Calculated properties

Q: What does LDA give for ZrMnZnCu3 (R3m, No. 160)?
A: The magnetization M is 0.50 Bohr magnetons per atom.

Task: estimate the PET-OMat-S (machine-learned potential) result for Te(Ge)^× in Sc7Ge2Te2 (Imm2, No. 44) (pure-element reservoirs, 33-atom supercell).
Answer: formation energy E_f -0.02 eV

Task: estimate the r²SCAN result for Ti2Co8CuNi (P-4m2, No. 115) (remark: doubtful).
Answer: average DOS within approximately ±0.4 eV of the Fermi level 0.949 states/eV per atom, degree of spin polarisation around EF -56.79 %, largest local spin magnetic moment μ_spin 1.793 μB and enthalpy of mixing ΔH_mix from the F-43m end members TiCo4Cu and TiCo4Ni -1.176 meV per atom

Task: estimate the BEEF-vdW result for La2RhAu3Zn4 (P-4m2, No. 115).
Answer: average DOS within approximately ±0.4 eV of the Fermi level 0.642 states/eV per atom

Task: estimate the LDA result for H substituting for F in K2TlGaF6 (R-3) (1 in 18) (remark: doubtful: it includes the strain energy of another functional's geometry).
Answer: substitution energy E_sub 4.10 eV

Task: estimate the SevenNet-l3i5 (machine-learned potential) result for Rh(Ti)^× in TiRhCu2 (P4/mmm, No. 123) (pure-element reservoirs, 32-atom supercell).
Answer: formation energy E_f 1.37 eV

Task: estimate the r²SCAN result for the (001) face of Co4Ni5 (I4/mmm, No. 139) (film thickness 3.5 Å).
Answer: magnetization M 1.36 Bohr magnetons per atom

Q: What does HSE give for Au(Rh)^× (site 1 of 2) in Y4Rh3Au (P4/mmm, No. 123) (supercell of 32 atoms)?
A: The average DOS within approximately ±0.4 eV of the Fermi level is 0.454 states/eV per atom.

Task: estimate the GGA-PBEsol result for HfGa2 (Cmmm, No. 65).
Answer: cell volume per atom 17.1 Å^3/atom
Experiment gives HfGa2 (I41/amd) a volume of 17.36 Å³/atom (diffraction).

Task: estimate the HSE result for a thin film exposing the (11-20) face of Ni2CuIn2 (ca. 8 Å thick, in the ordered crystal's own setting).
Answer: calculated band gap 0.00 eV

Q: What does GGA-PBEsol give for Mg2AlGa3O8 (R-3m, No. 166)?
A: The εs is 9.6.

Task: estimate the LDA result for N(O) (site 1 of 4) in MgSn2ZnO4 (Pm, No. 6) (sublattice concentration 1/16) (remark: doubtful: the moment doesn't fit the electron count, so bands are partly filled on this k-mesh).
Answer: calculated largest eigenvalue gap in the neighborhood of the Fermi level 1.466 eV and calculated energy separation between the highest filled and lowest empty states 0.000 eV

Task: estimate the HSE result for ScAgH4Cr2O10 (P-1, No. 2).
Answer: calculated largest eigenvalue gap in the neighborhood of the Fermi level 3.387 eV and calculated energy separation between the highest filled and lowest empty states 3.387 eV

Task: estimate the r²SCAN result for AgSn2TeSe3 (R-3m, No. 166).
Answer: length of lattice vector a 8.252 Å and unit-cell edge length c 20.01 Å

Q: What does TM give for Mn2Pd3 (I4/mmm, No. 139) (remark: not the ground state)?
A: The magnetization M is 1.82 Bohr magnetons per atom.

Task: estimate the optB88-vdW result for Bi substituting for Ir (site 1 of 2) in Ir2Si (Pnma) (1 in 16).
Answer: average DOS within approximately ±0.4 eV of the Fermi level 0.532 states/eV per atom

Q: What does HSE give for the (110) face of cadmium polonide (CdPo) (F-43m, No. 216) (film thickness 11.8 Å)?
A: The electron affinity (EA) is 4.09 eV.

Task: estimate the GGA-PBEsol result for CuZnHgBSe4 (C2) (remark: doubtful: the cell and its end members may not have kept one structure).
Answer: enthalpy of mixing ΔH_mix from the I-4 end members CuHg2BSe4 and CuZn2BSe4 -11.34 meV per atom

Q: What does HSE12s give for Br(Se) (site 6 of 9) in Ti2Sn3SSe9 (P1, No. 1) (sublattice concentration 1/18)?
A: The average DOS within approximately ±0.4 eV of the Fermi level is 0.104 states/eV per atom.

Task: estimate the BEEF-vdW result for the (10-10) face of TaV2 (P63/mmc, No. 194) (film thickness 4.4 Å).
Answer: E_vac − EF 4.34 eV

Task: estimate the HSE result for Sb(Al) in D03 Cu3Al (sublattice concentration 1/8).
Answer: substitution energy E_sub 1.07 eV

Task: estimate the LDA result for a neutral I-on-Te antisite in CoTeI (Pmmn) (24-atom cell, from the pure elements) (remark: doubtful: it includes the strain energy of another functional's geometry).
Answer: formation energy E_f -0.45 eV

Q: What does HSE give for LiAuS2 (C2/m, No. 12)?
A: The calculated band gap is 0.67 eV.

Q: What does HSE give for AgAuO3 (Cc)?
A: The enthalpy of mixing ΔH_mix from the Fdd2 end members Ag2O3 and Au2O3 is -13.32 meV per atom.